Computed values

1. AlGaN2 in Pmc21, 3 + 3 superlattice: HSE06@PBE calculated bandgap 4.04 eV
2. CoCuNi in Imm2: PBE cell volume per atom 11.2 A^3/atom
3. Nb6InPt in Pm-3, 1 + 1 superlattice: r2SCAN theoretical density 10.06 g/cm^3, mean NN distance 2.630 Å, lattice parameter a 5.232 Å, mean separation ⟨d⟩ between platinum and its 12 closest neighbors 2.906 Å, mean separation ⟨d⟩ between indium and its 12 closest neighbors 2.944 Å
4. InPSZn in R3m: LDA electron effective mass m* 0.09 m_e
5. HfTiSi2 in P21/m: PET-OMat-S (machine-learned potential) cell volume per atom 16.1 A^3/atom
6. B2 MgAu in Pm-3m: MS2 average DOS within approximately ±0.4 eV of the Fermi level 0.272 states/eV per atom
7. LaHO2 in P21/m: PBEsol cell volume per atom 13.1 A^3/atom
8. Co6NiPd in Pmm2, 1 + 1 superlattice: PBEsol average DOS within approximately ±0.4 eV of the Fermi level 0.980 states/eV per atom, spin polarization near the Fermi level -64.06 %, highest spin moment of any atom 1.676 μB
9. Pb4Zn in Ccce: PET-OMAD-S (machine-learned potential) cell volume per atom 28.1 A^3/atom
10. GePdPtSi in P2_1, periodic 2/2 multilayer: WC (remark: doubtful: it includes the strain energy of another functional's geometry) enthalpy of formation -0.54 eV per atom
11. TaNbPSbS2 in Pm, 2 + 2 superlattice: PBE mean separation ⟨d⟩ between tantalum and its 5 closest neighbors 2.523 Å, mean separation ⟨d⟩ between niobium and its 5 closest neighbors 2.528 Å
12. Ag2LaO4Sc in P2/m, periodic 1/1 multilayer: SevenNet-0 (machine-learned potential) cell volume per atom 16.9 A^3/atom
13. O6SnSr2Ti in Fm-3m, periodic 1/1 multilayer: PBEsol+U calculated bandgap 2.86 eV
14. Sb2SeTe2, two-dimensional structure, bilayer, parallel stacking, Se over Te: PBE+D3(BJ) calculated bandgap 0.34 eV
15. cobalt(II) chloride (CoCl2), two-dimensional structure: SevenNet-l3i5 (machine-learned potential) (remark: doubtful: it includes the strain energy of another functional's geometry) enthalpy of formation -0.58 eV per atom
16. GeSb2Se4, two-dimensional structure, double layer, interlayer rotation 180°, Se over a subsurface Se site: rev-vdW-DF2 (remark: doubtful) workfunction 5.79 eV
17. BiSbTe3, two-dimensional structure, bilayer, parallel stacking, Te over Te: HSE06 (remark: doubtful) conduction band minimum below the vacuum level 4.13 eV
18. STeW, two-dimensional structure, bilayer, parallel stacking, S over Te: r2SCAN (remark: doubtful) VBM depth below vacuum 3.10 eV
19. TiWAlC in P63mc: PET-OMAD-S (machine-learned potential) elastic constant C44 134.6 GPa, highest Γ-point phonon frequency of the simulation cell 691.6 cm⁻¹, Poisson's ratio (Voigt–Reuss–Hill average) 0.225, polycrystalline longitudinal sound velocity 6.154 km/s, transverse elastic wave velocity in the polycrystal 3.665 km/s, Debye temperature from elastic constants 511.7 K
20. HfCrCN in P3m1: PBEsol (remark: not the ground state) cell volume per atom 10.6 A^3/atom
21. ordered MgS0.5Te0.25Se0.25 in R3m, periodic 2/2 multilayer: PBEsol+D3 directional harmonic mean hole mass ⟨1/m_h*⟩⁻¹ 0.466 m_e
22. lead(II) chloride (PbCl2) in Fm-3m: HSE06@PBE calculated bandgap 4.29 eV; vs observed: PbCl2 (orthorhombic, Pnma): band gap = 4.88 eV (298 K)
23. ordered Ta0.5Nb0.5Ga3 in Cmmm, periodic 1/1 multilayer: PBEsol (remark: doubtful: it includes the strain energy of another functional's geometry) enthalpy of formation -0.30 eV per atom
24. PtS2, sheet, two layers, turned 180°, S over a deeper S: PBE+D3(BJ) interlayer binding energy of the bilayer 0.463 J/m²
25. zirconium(IV) sulfide (ZrS2), two-dimensional structure, bilayer, parallel stacking, S over S: PBE+D3(BJ) interlayer binding energy of the bilayer 0.268 J/m²
26. CdPb3Se2Te2 in Cm, periodic 1/1 multilayer: r2SCAN directional harmonic mean hole mass ⟨1/m_h*⟩⁻¹ 0.192 m_e
27. Al4SbAsBi2 in P-4m2, 1 + 1 superlattice: revPBE calculated bandgap 0.47 eV
28. BSi2Ta3Ti3 in P-62m, periodic 1/1 multilayer: PBEsol (remark: doubtful) average DOS within approximately ±0.4 eV of the Fermi level 0.675 states/eV per atom
29. Sb3AlP4 in Pmm2: TPSS average DOS within approximately ±0.4 eV of the Fermi level 0.202 states/eV per atom
30. ordered Cd0.5Hg0.5S in Pmn2_1: PBEsol (remark: doubtful: the gap is so narrow that the bands may be inverted) electron effective mass m* 0.04 m_e
31. AlGaHgS4 in I-4, periodic 1/1 multilayer: HSE06@PBE calculated bandgap 2.88 eV
32. WMoSe4 in P-6m2: B3LYP calculated bandgap 1.80 eV; vs observed: Mo0.5W0.5Se2 (monolayer, P63/mmc): optical gap = 1.57 eV (monolayer, 300 K, photoluminescence)